formula & symmetry & case & functional & remark & result & measured \\
\hline
LaTaTe & P4/nmm & pressure: 8 GPa & DFT-PBE & - & lattice constant a 3.913 Å; c-axis length 10.29 Å; density 9.432 g/cc; mean nearest-neighbour distance 2.987 Å; shortest bond length from La to its first coordination sphere 3.097 Å; maximum first-shell La–neighbour separation r$_{max}$ 3.913 Å & - \\
Tl$_{2}$Y$_{2}$S$_{3}$O & Pm & - & DFT-PBE & doubtful & electron effective mass m* 0.67 m_0 & - \\
Hf$_{2}$N & P4$_{2}$/mnm & (110) in-plane biaxial strain of +2.4% & DFT-PBEsol & - & calculated band-gap energy 0.0 eV & - \\
rutile-type SiO$_{2}$ & - & - & AM05 & - & energy per atom referenced to the P6222 structure -0.66 meV/atom & - \\
CuZnSSe & P3m1 & (10-10) in-plane biaxial strain of +2% & r2SCAN+D3(BJ) & - & electronic DOS in a window of about ±0.2 eV centered on the Fermi energy 0.488 states/eV per atom; mean Fermi speed 3.784 10⁵ m/s & - \\
Cd$_{2}$PH & P-6m2 & pressure: 6 GPa & PBEsol+SOC & - & electronic DOS in a window of about ±0.2 eV centered on the Fermi energy 0.090 states/eV per atom & - \\
CeSb & Fm-3m & +2% biaxial strain in the (001) plane, other dimensions held & DFT (LDA) & - & mean Fermi speed 0.474 10⁵ m/s; largest local magnetic moment (spin contribution) 1.121 μ_B & unstrained CeSb (magnetically ordered phases, Fm-3m): ordered moment 2 μB (for Ce, quoted from earlier experiments) \\
KLiNb$_{2}$O$_{6}$ & R3m & R3m-ordered, unlike-pair fraction 20% & DFT-PBE & - & formation enthalpy -2.2 eV atom⁻¹ & - \\
Hg$_{3}$S$_{2}$Se & P3m1 & pressure: 6 GPa & DFT-PBE & without LO-TO splitting & highest phonon wavenumber at q = 0 (without LO–TO splitting) 292 1/cm & - \\
InGe$_{2}$TaTe$_{8}$ & Cm & uniaxial strain ∥ [010]: -0.75% & optB88-vdW & - & electronic DOS in a window of about ±0.4 eV centered on the Fermi energy 0.345 states/eV per atom & - \\
MnCl2 & P-3m1 & - & rev-vdW-DF2 & not the ground state & total magnetic moment per atom 1.7 μB per atom & - \\
SnGeSe$_{4}$ & P2/m & uniaxial strain ∥ [001]: -1% & DFT (LDA) & - & volume per atom 23 A^3/atom & - \\
OsSi & Pm-3m & +4.5% shear strain between [110] and [001] & DFT-PBE & - & shear component of the stress tensor 4.010 GPa & - \\
In$_{2}$ScAlO$_{4}$ & P-3m1 & - & DFT-r2SCAN & - & volume per atom 13 A^3/atom & - \\
Al3B5As8 & Pm & at 4 GPa & rev-vdW-DF2 & - & volume per atom 16 A^3/atom & - \\
TiPtSi & Pnma & - & DFT-PBEsol & - & lattice constant a 6.299 Å; unit cell dimension b 3.780 Å; c-axis length 7.327 Å; density 10.32 g/cc; mean nearest-neighbour distance 2.462 Å; shortest bond length from Pt to its first coordination sphere 2.381 Å & a = 6.336, b = 3.802, c = 7.337 Å (powder XRD, on the paper's own axes) \\
Au & Fm-3m & - & DFT-PBE & - & elastic constant C$_{44}$ 27.94 GPa; Hill-averaged Poisson ratio 0.433; aggregate compressional wave velocity V$_{P}$ 3.024 km s⁻¹; shear sound speed (polycrystalline) 1.039 km s⁻¹; Debye temperature from elastic constants 133.8 K & C44 41.95 GPa (fcc, single crystal, 300 K), Poisson's ratio 0.42, longitudinal speed of sound 3.24 km/s (approximate), transverse speed of sound 1220 m/s, or 1.22 km/s, Debye temperature 165 K (compiled low-temperature limit) \\
La$_{2}$NiP$_{2}$Se & P-6m2 & - & MACE-MPA-0 (machine-learned potential) & - & formation enthalpy -0.8 eV atom⁻¹ & - \\
Sb$_{2}$S$_{3}$ & Immm & - & DFT-r2SCAN & - & electronic DOS in a window of about ±0.2 eV centered on the Fermi energy 0.533 states/eV per atom & - \\
NiMo & P4/mmm & - & DFT-PBE & - & directionally averaged resistivity–mean free path product 5.541 10⁻¹⁶ Ω m²; resistivity–mean free path product in the basal plane 4.879 10⁻¹⁶ Ω m²; ρ$_{0λ}$ along c 7.605 10⁻¹⁶ Ω m²; Hill-averaged Poisson ratio 0.330; aggregate compressional wave velocity V$_{P}$ 6.053 km s⁻¹; shear sound speed (polycrystalline) 3.049 km s⁻¹ & - \\
GeBi2SeTe3 & - & sheet & DFT (LDA) & doubtful & ionization potential (IP) 4.8 eV & - \\
Ho$_{2}$O$_{2}$Te & P-3m1 & - & PET-OMat-S (machine-learned potential) & - & volume per atom 19 A^3/atom & - \\
ZrGeO$_{4}$ & Cmmm & - & DFT-r2SCAN & - & electron effective mass m* 0.40 m_0 & - \\
SnGe2Se3 & Cm & -1.6% biaxial strain in the (001) plane & DFT-PBE & - & volume per atom 25 A^3/atom & - \\